Formula  Symmetry  Case  experiment  Method  Result
AcAl2N3  Cmc21  -  -  hybrid DFT (HSE06)  computed smallest valence-to-conduction band separation at the same k-point 3.39 eV; computed fundamental gap including spin–orbit effects 3.28 eV
SrZn2N2  P-3m1  -  band gap = 1.6 eV (powder)  DFT (r2SCAN)  computed smallest valence-to-conduction band separation at the same k-point 0.94 eV
AsPo2  P21/c  -  -  hybrid DFT (HSE06)  computed smallest valence-to-conduction band separation at the same k-point 0.62 eV
CsRbCdSnTe4  P-42c  -  -  hybrid DFT (HSE06)  computed smallest valence-to-conduction band separation at the same k-point 1.56 eV; computed fundamental gap including spin–orbit effects 1.28 eV
KNbO2  P63/mmc  -  -  hybrid DFT (HSE06)  computed smallest valence-to-conduction band separation at the same k-point 2.28 eV; computed fundamental gap including spin–orbit effects 1.88 eV
K2MgS2  Ibam  -  -  hybrid DFT (HSE06)  computed smallest valence-to-conduction band separation at the same k-point 4.12 eV; density ρ 1.99 g/cm³; decomposition energy (negative if stable) -36 meV per atom
ZnSi5As2  P-4m2  -  -  hybrid DFT (HSE06)  computed smallest valence-to-conduction band separation at the same k-point 0.78 eV; density ρ 3.53 g/cm³; decomposition energy (negative if stable) 33 meV per atom
Pb3Y2Si3O12  P63/m  -  -  hybrid DFT (HSE06)  computed smallest valence-to-conduction band separation at the same k-point 4.10 eV; computed fundamental gap including spin–orbit effects 3.91 eV
rock-salt GeS  -  -  GeS (B16, Pnma): band gap = 1.77 eV; GeS (Pnma): smallest direct gap = 1.59 eV (single crystal, 295 K, photoreflectance); GeS (amorphous): density = 3.31 g/cm³  hybrid DFT (HSE06)  computed smallest valence-to-conduction band separation at the same k-point 0.10 eV; computed fundamental gap including spin–orbit effects 0.08 eV; density ρ 4.41 g/cm³; decomposition energy (negative if stable) 178 meV per atom
Ba3BN3  Cmcm  -  -  hybrid DFT (HSE06)  computed smallest valence-to-conduction band separation at the same k-point 1.99 eV
LaTaO4  P21/c  -  -  hybrid DFT (HSE06)  computed smallest valence-to-conduction band separation at the same k-point 5.58 eV
Mn2Ge3O8  C2/m  -  -  r2SCAN+U  computed smallest valence-to-conduction band separation at the same k-point 2.29 eV
RhIrSe3  R-3  -  -  r2SCAN+rVV10  computed smallest valence-to-conduction band separation at the same k-point 0.57 eV
RbYF4  Cmcm  ISPIN = 1  -  DFT (r2SCAN)  computed smallest valence-to-conduction band separation at the same k-point 7.07 eV
ordered In0.2Al0.8P  I-4  -  -  hybrid DFT (HSE06)  computed smallest valence-to-conduction band separation at the same k-point 2.77 eV
SrAg2SiS4  I222  -  SrAg2SiS4 (tetragonal, I-42m): density = 4.379 g/cm³ (X-ray density)  r2SCANh  computed smallest valence-to-conduction band separation at the same k-point 2.23 eV; density ρ 4.34 g/cm³; decomposition energy (negative if stable) -16 meV per atom
AgCuHgZnBr6  C2  -  -  r2SCANh  computed smallest valence-to-conduction band separation at the same k-point 1.98 eV; density ρ 5.31 g/cm³; decomposition energy (negative if stable) 16 meV per atom
Cs2Rb3SnP3  P21/c  -  -  hybrid DFT (HSE06)  computed smallest valence-to-conduction band separation at the same k-point 1.65 eV
K2BeGeS4  C2  -  -  hybrid DFT (HSE06)  computed smallest valence-to-conduction band separation at the same k-point 4.02 eV
MoNOF7  Cm  -  -  hybrid DFT (HSE06)  computed smallest valence-to-conduction band separation at the same k-point 3.28 eV
Rb3Ba2W2O8(AsO4)  P21/m  -  -  r2SCAN0  computed smallest valence-to-conduction band separation at the same k-point 6.18 eV; density ρ 4.72 g/cm³; decomposition energy (negative if stable) 42 meV per atom
KCdWTe2Cl3  R3  -  -  r2SCAN+rVV10  computed smallest valence-to-conduction band separation at the same k-point 1.22 eV
LiVF6  R-3  -  -  DFT (r2SCAN)  computed smallest valence-to-conduction band separation at the same k-point 3.62 eV
B9C2N9  R3m  -  -  DFT (PBEsol)  computed smallest valence-to-conduction band separation at the same k-point 3.24 eV